Compound & Space group & Case & measured & Method & Remark & Result \\
\hline
γ-Nb4N3 & #139 & - & - & MACE-MPA-0 (machine-learned potential) & - & volume 12.1 Å³ per atom \\
Zr3GeO8 & C2/m & - & - & rigid-ion Morse (force field) & - & lowest optical phonon at the zone centre (negative if imaginary) 168.5 cm⁻¹ \\
HfMoCN & #6 & - & - & PET-OMat-S (machine-learned potential) & - & lowest optical phonon at the zone centre (negative if imaginary) 118.6 cm⁻¹ \\
SnPbSTe & Pmn21 & - & - & HSE06@PBE & - & computed smallest direct gap 1.014 eV \\
AgInSe2 (silver indium selenide) & #156 & - & - & PET-OMat-S (machine-learned potential) & - & shear modulus (Hill average) 11.73 GPa; Young's modulus (Hill average) 32.15 GPa; elastic constant C11 60.72 GPa; elastic constant C12 41.45 GPa; elastic constant C13 26.40 GPa; elastic constant C33 64.36 GPa \\
FeNiB2 & #26 & ε_biax = +1.5% in the (001) plane & - & DFT (PBEsol) & - & longest distance from Ni to its first shell of neighbours 2.152 Å; strain normal to the (001) plane -1.474 % \\
Sr2HfRuO6 & #87 & - & - & DFT (PBE) & - & density of states within about 0.2 eV of the Fermi level 0.267 states/eV per atom; spin polarisation near the Fermi level -98.13 %; largest spin moment on one atom 1.406 μB \\
HgZn2SeTe2 & #156 & ε_biax = -3.6% in the (0001) plane & - & r2SCAN meta-GGA & - & energy relative to the unstrained cell 22.44 meV/atom; mean in-plane stress, positive in tension -3.519 GPa \\
TiMoS4 & P-6m2 & - & - & PET-OMat-S (machine-learned potential) & doubtful: it includes the strain energy of another functional's geometry & energy of formation -0.98 eV per atom \\
AgI & F-43m & started as I-4m2 & band gap = 2.8 eV (zincblende) & DFT-LDA & - & computed smallest direct gap 1.056 eV \\
SbTaBi2I2 & #187 & - & - & PBE+D3(BJ) & - & energy of formation 0.11 eV per atom \\
CuPt-ordered In0.5Ga0.5As & #160 & ε_biax = +1% in the (0001) plane & - & DFT (PBE) & - & energy relative to the unstrained cell 1.587 meV/atom; mean in-plane stress, positive in tension 1.134 GPa \\
Mg2ZnCu3 & R-3m & - & - & DFT-LDA & - & density of states within about 0.2 eV of the Fermi level 0.371 states/eV per atom \\
In2PSb & P3m1 & - & - & DFT (PBEsol) & - & lowest optical phonon at the zone centre (negative if imaginary) 36.38 cm⁻¹ \\
RbAlO2 (rubidium aluminate) & #227 & ε_biax = +1.5% in the (110) plane & - & HSE06@PBE & - & computed band gap 4.82 eV \\
hexagonal FeGe & P6/mmm & spins ferromagnetic & FeGe (cubic B20, P213): saturation moment per atom = 0.5 μB & r2SCAN meta-GGA & - & net moment 1.01 μB per atom \\
LaYAl2O6 & I-42m & - & - & PBE+rVV10L & - & computed band gap 3.66 eV \\
Cd3SnSe2Te2 & #47 & - & - & PET-MAD-S 1.6 (machine-learned potential) & - & volume 26.6 Å³ per atom \\
Li3Mn3SbO8 & #12 & ε_biax = +1.2% in the (001) plane & - & DFT (PBEsol) & - & lattice constant a 10.38 Å; lattice constant b 6.217 Å; lattice constant c 6.060 Å; density 4.536 g/cm³; mean distance to the nearest neighbour 1.992 Å; shortest distance from O to its first shell of neighbours 1.942 Å \\
Rb2PtCl4 & P4/mmm & - & - & DFT (PBEsol) & - & mean electron mass 0.95 electron masses \\
PbSiC2 & R3m & - & - & PET-MAD-S 1.6+D3(BJ) (machine-learned potential) & - & energy of formation 0.82 eV per atom \\
cubic cadmium selenide & #216 & - & CdSe (P63mc): bulk modulus = 53.2 GPa (ultrasonics) & r2SCAN meta-GGA & - & bulk modulus 52 GPa \\
Hf5Si3 & P63/mcm & - & - & rSCAN & - & density of states within about 0.4 eV of the Fermi level 0.437 states/eV per atom \\
Na3NiP2O8 & #15 & - & - & r2SCAN meta-GGA & - & largest spin moment on one atom 1.510 μB \\
ordered Hf0.5Zr0.5SiO4 & #12 & - & - & WC & doubtful: it includes the strain energy of another functional's geometry & energy of formation -3.08 eV per atom \\
GeSi7 & P-4m2 & -3% biaxial strain in the (001) plane, other dimensions held & - & DFT (PBE) & doubtful: the gap is so narrow that the bands may be inverted & mean electron mass 0.37 electron masses \\
Sn2GeSeTe2 & #156 & - & - & DFT (PBE) & doubtful & hole mass (harmonic mean over directions) 0.150 m_e \\
PbSiCSn & #156 & - & - & PET-MAD-S 1.6 (machine-learned potential) & - & shear modulus (Hill average) 11.75 GPa; Young's modulus (Hill average) 33.09 GPa; elastic constant C11 92.36 GPa; elastic constant C12 32.98 GPa; elastic constant C13 48.87 GPa; elastic constant C33 95.24 GPa \\
shandite Co3InSnS2 & - & - & - & rev-vdW-DF2 & - & volume 15.9 Å³ per atom \\
Mn2OS & P-4m2 & - & - & RPBE & doubtful & mean electron mass 1.12 electron masses \\
HfSnO4 & Cmmm & +2.4% uniaxial strain along [001] & - & PET-MAD-S 1.6+D3(BJ) (machine-learned potential) & - & lowest optical phonon at the zone centre (negative if imaginary) 119.2 cm⁻¹ \\
Na3Y3Se5S & #8 & - & - & r2SCAN meta-GGA & - & computed band gap 2.34 eV \\